sinoite (Si2N2O), -1.2% isotropic strain within the (010) plane | PBEsol | ε(0) 6.2 [lab value: unstrained Si2N2O (Cmc21): static permittivity = 6.17 (dielectric measurement at 1 MHz)]
TiSiO4 (Cmmm) | PBEsol (remark: doubtful) | ε(0) 103.2 [lab value: Ti0.5Si0.5O2 (alloy): static permittivity = 23 (sol-gel film calcined at 600 C, 0.5 kHz to 13 MHz, approximate)]